Simulation summary

compound, symmetry, system, functional, remark, average volume per atom [Å³/atom], measured
Sr₂C₃, No. 58, -, r²SCAN, -, 20.2, -
trigonal Te, -, -, PET-MAD-S 1.6 (machine-learned potential), doubtful: it relaxed to a cell whose proportions differ from the given one's by over 8%, 36.5, volume = 33.99 Å³/atom (diffraction)
Ti3CrC4, Cmmm, -, r²SCAN, -, 9.8, -
Pb2SnSiSb4, I-4, at 4.5 GPa, optB88-vdW, -, 27.6, -
In₂GeO, No. 122, -, SevenNet-l3i5 (machine-learned potential), -, 23.6, -
CaInI3, R3m, -, PET-OMAD-S (machine-learned potential), -, 45.7, -
MgZrSi2O7, C2, -, GGA-PBEsol, -, 11.5, -
LiNbO3-type SnZnO₃, -, under uniaxial strain of +2.4% in the [11̄00] direction, rigid-ion Morse (force field), -, 11.1, -